First-principles data

[DFT (LDA)] ordered In0.5Ga0.5N (P3m1), -3% (0001) biaxial strain: volume = 12.7 Å3/atom
[DFT (LDA)] N1 Ta1 W1 (P3m1): volume = 12.5 Å3/atom
[hybrid DFT (HSE06)] Al1 B1 N1 P1 (P3m1), -1.5% uniaxial strain parallel to [1-100]: calculated band gap = 1.83 eV
[PET-MAD-S 1.6+D3(BJ) (machine-learned potential)] trigonal Mg3Sb2: volume = 25.5 Å3/atom [measured: volume = 26.18 Å³/atom (diffraction)]
[DFT (PBE)] fluorite CdF2, using the HgF2 cell parameters: calculated smallest direct gap = 3.372 eV [measured: unstrained CdF2 (Fm-3m): smallest direct gap = 8.4 eV]
[DFT (PBEsol)] ordered In0.5Al0.5P (P3m1): volume = 22.8 Å3/atom
[DFT (PBEsol)] ordered Sc0.5Al0.5N (P3m1), +1.2% (0001) biaxial strain: strain-induced change in total energy = 1.884 meV/atom, average in-plane normal stress (+ tensile, − compressive) = 2.007 GPa
[DFT (r2SCAN)] L10 TiAl, +1.5% (001) biaxial strain: DOS near EF (about ±0.2 eV) = 0.814 states/eV per atom, mean carrier speed at the Fermi energy = 4.038 10⁵ m/s, ħω_p (directional average) = 4.952 eV, ωp (basal plane) = 5.139 eV, Drude ħω_p (c-axis component) = 4.556 eV, ⟨ρλ⟩ (orientational average) = 9.099 10⁻¹⁶ Ω m²
[DFT (PBE)] cubic SrF2 (Fm-3m), at 12 GPa (remark: without LO-TO splitting): highest Γ-point phonon frequency = 337 1/cm [measured: SrF2 (fluorite, Fm-3m) at ambient pressure: highest zone-centre phonon = 383 cm⁻¹ (300 K)]
[DFT (PBEsol)] D022 TiAl3, +1.5% biaxial (001) strain at constant perpendicular cell length: DOS near EF (about ±0.2 eV) = 0.466 states/eV per atom, mean carrier speed at the Fermi energy = 4.379 10⁵ m/s, ħω_p (directional average) = 4.136 eV, ωp (basal plane) = 4.238 eV, Drude ħω_p (c-axis component) = 3.923 eV, ⟨ρλ⟩ (orientational average) = 14.46 10⁻¹⁶ Ω m²
[DFT (PBEsol)] Nb3CN (R3m): electrical resistivity at 300 K = 38.5 μΩ·cm
[DFT (PBEsol)] C1 Hf1 N1 Nb1 (I4_1md), using the TiNbCN cell parameters: average nearest-neighbor distance = 2.152 Å, Hf-site bond length averaged over the 6 nearest neighbours = 2.168 Å
[PBEsol+D3(BJ)] Al1 B1 P1 Sb1 (P3m1), pressure: 9 GPa: electron band mass = 0.35 m_e
[HSE06@PBE] α-quartz BeF2 (P3121): calculated band gap = 10.87 eV
[DFT (PBE)] Ag2 In1 (R-3m) (remark: doubtful: it includes the strain energy of another functional's geometry): formation energy from the elements = 0.05 eV per atom
[DFT (PBEsol)] Ti2AlC MAX phase (P6_3/mmc), +1.5% biaxial (0001) strain at constant perpendicular cell length: DOS near EF (about ±0.2 eV) = 0.335 states/eV per atom, strain-induced change in total energy = 7.046 meV/atom, average in-plane normal stress (+ tensile, − compressive) = 5.401 GPa